Benchmark for beta-CeZnPO

Lattice constant c: experiment: 31.21 Å | calculated: DFT (PBEsol) 30.45 Å
Lattice constant a: experiment: 4.012 Å | calculated: DFT (PBEsol) 3.931 Å